Computed values

Task: estimate the r²SCAN result for Mo2Al3 in I4/mmm.
Answer: unit-cell parameter a 3.327 Å, cell length c 13.79 Å, theoretical density 5.936 g/cm³, nearest-neighbor distance averaged over all atoms 2.632 Å, min. Al–1NN distance 2.673 Å and longest Al–neighbour distance in the first coordination sphere 2.925 Å

Q: What does r²SCAN give for MoWSb₃ in Cm?
A: The unit-cell parameter a is 14.63 Å, the unit-cell edge length b is 3.409 Å, the cell length c is 10.51 Å, the theoretical density is 10.05 g/cm³, the nearest-neighbor distance averaged over all atoms is 2.724 Å and the lattice angle β of the conventional cell is 125.5 deg.

Task: estimate the r²SCAN result for Ge4Si5C3 in P3m1 (-0.8% biaxial strain in the (0001) plane).
Answer: unit-cell parameter a 3.505 Å, cell length c 17.70 Å, theoretical density 4.117 g/cm³, nearest-neighbor distance averaged over all atoms 2.068 Å, min. C–1NN distance 1.885 Å and longest C–neighbour distance in the first coordination sphere 2.122 Å

Task: estimate the r²SCAN result for Pd₂Ni in Pnma (nonmagnetic calculation).
Answer: unit-cell parameter a 5.349 Å, unit-cell edge length b 3.822 Å, cell length c 7.956 Å, theoretical density 11.09 g/cm³ and nearest-neighbor distance averaged over all atoms 2.581 Å

Q: What does r²SCAN give for L12 TiPd₃ (-1% isotropic strain within the (111) plane)?
A: The unit-cell parameter a is 3.881 Å, the theoretical density is 10.43 g/cm³, the nearest-neighbor distance averaged over all atoms is 2.729 Å, the min. Ti–1NN distance is 2.729 Å, the longest Ti–neighbour distance in the first coordination sphere is 2.760 Å and the strain component in the direction normal to (111) is 0.679 %.
Experimentally, unstrained TiPd3 (Pm-3m) has a = 3.82 Å (diffraction).

Task: estimate the r²SCAN result for CoPtNi₆Si₈ in Pm.
Answer: unit-cell parameter a 5.677 Å, unit-cell edge length b 3.366 Å, cell length c 10.27 Å, theoretical density 7.031 g/cm³, nearest-neighbor distance averaged over all atoms 2.276 Å and lattice angle β of the conventional cell 90.23 deg

Q: What does r²SCAN give for Sc₃TiSn₂N₂ in P3m1 (+1.6% isotropic strain within the (0001) plane)?
A: The unit-cell parameter a is 3.298 Å, the cell length c is 14.11 Å, the theoretical density is 5.597 g/cm³, the nearest-neighbor distance averaged over all atoms is 2.417 Å, the min. N–1NN distance is 2.176 Å and the longest N–neighbour distance in the first coordination sphere is 2.244 Å.

Task: estimate the r²SCAN result for MoN (molybdenum mononitride) in Pnma.
Answer: unit-cell parameter a 5.633 Å, unit-cell edge length b 2.855 Å, cell length c 5.022 Å, theoretical density 9.043 g/cm³ and nearest-neighbor distance averaged over all atoms 2.153 Å
Measurements on MoN (hexagonal) find a density of 9.2 g/cm³ (298 K).